Compound  Symmetry  Case  expt.  Method  Volume per atom [Å³/atom]
Co3PdGeSi3  R3  -  -  MACE-MPA-0 (machine-learned potential)  11.9
Cd2HgS2Se  P3m1  -  -  optB86b-vdW  26.9
rutile GeO2  P42/mnm  at 4 GPa  GeO2 (P42/mnm) at ambient pressure: volume = 9.21 Å³/atom (diffraction)  MACE-MPA-0 (machine-learned potential)  9.5
Mo2RhPt intermetallic  Pmm2  +0.8% biaxial strain in the (100) plane  -  DFT-PBEsol  14.8
W3Ru intermetallic  P2/m  -  -  PET-OMAD-S (machine-learned potential)  15.2
BiAlO3 (bismuth aluminum oxide)  R32  -  -  MACE-MPA-0 (machine-learned potential)  12.5
KNaNiF4 (potassium sodium nickel fluoride)  Fmm2  -1% biaxial strain in the (001) plane  -  DFT-r2SCAN  13.6
ordered Ga1.5Al0.5O3  Cm  -  -  MACE-MPA-0+D3(BJ) (machine-learned potential)  10.3
TaNbMoSi6 (tantalum niobium molybdenum silicide)  P2221  P2221 order with 0% unlike pairs  -  DFT-PBE  14.3
double perovskite Ba2CaOsO6  -  at 3 GPa  Ba2CaOsO6 (Fm-3m) at ambient pressure: volume = 14.60 Å³/atom (diffraction)  DFT-PBEsol  14.0
Nb2CN  P4/nmm  +4.5% uniaxial strain along [001]  -  PET-MAD-S 1.6 (machine-learned potential)  11.4
NbMo intermetallic  R-3m  -  -  PW91  17.5
Co3SeSn2Te  R3m  -3% biaxial strain in the (10-10) plane  -  DFT-PBEsol  16.4
ordered Hf0.5Ti0.5O2  P21  +0.8% biaxial strain in the (001) plane  -  DFT-PBEsol  10.6
ordered Ge0.5Si4.5C  Pm  -  -  PET-OMAD-S (machine-learned potential)  16.2
In3GaP2As2  P3m1  -  -  MACE-MPA-0 (machine-learned potential)  26.7